Compound  Space group  System  Theory  Volume [Å³ per atom]  experiment
orthorhombic CrB  -  uniaxially strained by -2% along [010]  GGA-PBEsol  8.0  unstrained CrB (Cmcm): volume = 8.50 Å³/atom (diffraction)
Sn  Pm-3m  -  PBE+D3  29.6  Sn (I41/amd): volume = 27.06 Å³/atom (298 K, diffraction)
Mo3ReS5Se3  P3m1  (0001) biaxial strain, ε = +1.6%  PBE+D3(BJ)  18.6  -
half-Heusler MgAuSn  F-43m  at p = 6 GPa  GGA-PBE  21.4  MgAuSn (F-43m) at ambient pressure: volume = 21.95 Å³/atom (diffraction)
Ta3Ru2  P4/mmm  (100) biaxial strain, ε = +1%  PET-MAD-S 1.6 (machine-learned potential)  16.3  -
Sn2PbSi  Pmm2  -  GGA-PBE  33.5  -
Li3FeAs2O8  C2/c  -  PBE+U  11.1  -
ordered Sn0.25Ge0.5Si0.25O2  Imm2  (100) biaxial strain, ε = -1.5%  GGA-PBEsol  9.5  -